Calculated properties

1. sodium acid fluoride in Fdd2, orthorhombic: PBE density 1.75 g/cm³, energy above competing phases 33 meV/atom, cohesive energy 3.63 eV/atom; vs lab value: NaHF2 (R-3m): density 2.14 g/cm³
2. Sc2RuB6 in P2/m, monoclinic: PBE net magnetic moment 0.0 μB/atom
3. KCuTe in P6_3/mmc, hexagonal: r²SCAN electronic permittivity by r2SCAN 6.52
4. CoMoO(PO4) in C2/c, monoclinic: HSE06 formation energy -2.0 eV/atom
5. BaSc2OF6 in Pm, monoclinic: r²SCAN density 4.20 g/cm³, cohesive energy 5.96 eV/atom
6. K2LiMnF6 in I4/mmm: r²SCAN+U (remark: the magnetic order is undecided) net magnetic moment 0.4 μB/atom
7. RbYTe2 in P6_3/mmc, hexagonal: r²SCAN formation energy -1.7 eV/atom
8. Rb4TiTe4 in I-42m, tetragonal: r²SCAN+rVV10 formation energy -1.0 eV/atom
9. K6MgBi3 in P6_3/mmc, hexagonal: PBEsol density 3.68 g/cm³, states at Fermi level 0.70 per eV per atom
10. VI3 in P-1: r²SCAN+U+rVV10 net magnetic moment 0.5 μB/atom; vs lab value: VI3 (R-3): saturation moment per atom 0.3 μB (magnetization)
11. wurtzite aluminium arsenide in P6_3mc, hexagonal: DD-RSH-CAM with spin-orbit coupling calculated excess of the least direct gap over the band gap by DD-RSH-CAM 0.15 eV
12. Zr3Nb2Rh3 in P6_3/mcm, hexagonal: PBE volume 18 Å³/atom
13. CuCo3O4 in Cmce, orthorhombic: r²SCAN+U density 6.54 g/cm³, energy above competing phases 49 meV/atom
14. CoMnO2 in P2_1/c, monoclinic: HSE06 formation energy -1.7 eV/atom
15. BaLaTi2O5 in P4/mmm: r²SCAN formation energy -3.3 eV/atom
16. Li4VBr6F in I-4m2: r²SCAN+rVV10 largest atomic moment 1.82 μB, magnetisation 0.00 T